DFT results

[HSE06 hybrid DFT] YAu5 (P6/mmm) (remark: without LO-TO splitting): highest zone-center phonon frequency = 210 cm-1
[r2SCAN meta-GGA] AgTlSe (Pnma) (remark: without LO-TO splitting): highest zone-center phonon frequency = 155 cm-1
[MACE-MPA-0 (machine-learned potential)] TiMo2Pt (F-43m) (remark: without LO-TO splitting): highest zone-center phonon frequency = 201 cm-1
[r2SCAN meta-GGA] layered perovskite TiSr2O4, +2.4% shear strain between [110] and [001] (remark: without LO-TO splitting): highest zone-center phonon frequency = 565 cm-1; vs expt.: unstrained TiSr2O4 (I4/mmm): highest zone-centre phonon = 578 cm⁻¹ (powder, Raman)
[DFT (PBEsol)] TaPt2 (Cmcm), +1.5% shear strain between [001] and [100] (remark: without LO-TO splitting): highest zone-center phonon frequency = 180 cm-1
[PET-MAD-S 1.6 (machine-learned potential)] Ca2SrSSe2 (Immm, orthorhombic), -3.6% biaxial strain in the (001) plane (remark: without LO-TO splitting): highest zone-center phonon frequency = 268 cm-1
[r2SCAN meta-GGA] ZnSr2BaSi2O8 (P-3m1, trigonal), -2.25% biaxial strain in the (11-20) plane (remark: without LO-TO splitting): highest zone-center phonon frequency = 1046 cm-1
[DFT (PBEsol)] As2O2Se (I4/mmm, tetragonal) (remark: without LO-TO splitting): highest zone-center phonon frequency = 454 cm-1
[HSE06 hybrid DFT] Sc2InGaO6 (P-3m1), -2% uniaxial strain along [0001] (remark: without LO-TO splitting): highest zone-center phonon frequency = 681 cm-1
[r2SCAN meta-GGA] AlScPAs (R3m, rhombohedral), -0.5% biaxial strain in the (11-20) plane (remark: without LO-TO splitting): highest zone-center phonon frequency = 425 cm-1
[r2SCAN meta-GGA] CdBeSeTe (Pmm2, orthorhombic) (remark: without LO-TO splitting): highest zone-center phonon frequency = 458 cm-1
[DFT (PBEsol)] Zn2LiNaCs2Se4 (C222, orthorhombic) (remark: without LO-TO splitting): highest zone-center phonon frequency = 387 cm-1
[HSE06 hybrid DFT] intermetallic MgGa5 (P-62m, hexagonal) (remark: without LO-TO splitting): highest zone-center phonon frequency = 200 cm-1
[DFT (PBEsol)] SrHSCl (P63mc, hexagonal) (remark: without LO-TO splitting): highest zone-center phonon frequency = 2633 cm-1
[r2SCAN meta-GGA] half-Heusler IrTaGe (remark: without LO-TO splitting): highest zone-center phonon frequency = 208 cm-1
[DFT (PBEsol)] Mg3ZnO4 (P-6m2), at 6 GPa (remark: without LO-TO splitting): highest zone-center phonon frequency = 594 cm-1
[HSE06 hybrid DFT] wurtzite CdSe (P63mc), +1% biaxial strain in the (10-10) plane (remark: without LO-TO splitting): highest zone-center phonon frequency = 179 cm-1
[DFT (PBEsol)] intermetallic Nb2FePtSn2 (I-42d, tetragonal), +3% biaxial strain in the (100) plane, other dimensions held (remark: without LO-TO splitting): highest zone-center phonon frequency = 246 cm-1
[DFT (PBEsol)] GaTlMg2Li2O6 (C2, monoclinic), +0.75% biaxial strain in the (001) plane (remark: without LO-TO splitting): highest zone-center phonon frequency = 566 cm-1
[r2SCAN meta-GGA] Na2CdZrO4 (sodium cadmium zirconium oxide) (I-4, tetragonal) (remark: without LO-TO splitting): highest zone-center phonon frequency = 706 cm-1
[DFT (PBEsol)] intermetallic HfV2Rh9 (P-3m1, trigonal), -0.8% biaxial strain in the (0001) plane (remark: without LO-TO splitting): highest zone-center phonon frequency = 280 cm-1
[SevenNet-l3i5 (machine-learned potential)] Ag2KPO4 (I-42m, tetragonal) (remark: without LO-TO splitting): highest zone-center phonon frequency = 903 cm-1
[BEEF-vdW] Hf2Si (hafnium silicide) (I4/mcm, tetragonal) (remark: without LO-TO splitting): highest zone-center phonon frequency = 343 cm-1
[PET-MAD-S 1.6+D3(BJ) (machine-learned potential)] Ag2CdSnS4 (I-42m) (remark: without LO-TO splitting): highest zone-center phonon frequency = 329 cm-1
[CHGNet 0.3.0 (machine-learned potential)] Ga2In5Sb3As4 (R3m, rhombohedral), -3.6% uniaxial strain along [0001] (remark: without LO-TO splitting): highest zone-center phonon frequency = 171 cm-1
[HISS] intermetallic WMoIrCo (Pmmm, orthorhombic), +2.4% biaxial strain in the (001) plane (remark: without LO-TO splitting): highest zone-center phonon frequency = 227 cm-1
[HSE06 hybrid DFT] δ-WN (P-6m2, hexagonal), +2% biaxial strain in the (10-10) plane (remark: without LO-TO splitting): highest zone-center phonon frequency = 452 cm-1
[PET-MAD-S 1.6 (machine-learned potential)] Zn2C (P63/mmc) (remark: without LO-TO splitting): highest zone-center phonon frequency = 458 cm-1
[r2SCAN meta-GGA] HgCd3O4 (mercury cadmium oxide) (Pmmm, orthorhombic), +1.5% uniaxial strain along [010] (remark: without LO-TO splitting): highest zone-center phonon frequency = 414 cm-1
[HSE06 hybrid DFT] chalcopyrite InAgTe2 (remark: without LO-TO splitting): highest zone-center phonon frequency = 165 cm-1; vs expt.: highest zone-centre phonon = 168 cm⁻¹ (far-infrared reflectivity)
[r2SCAN meta-GGA] B2PSb (P-4m2), on the lattice of B2PAs (remark: without LO-TO splitting): highest zone-center phonon frequency = 818 cm-1
[SG4] alpha-IrV (Cmmm, orthorhombic), -1% uniaxial strain along [100] (remark: without LO-TO splitting): highest zone-center phonon frequency = 348 cm-1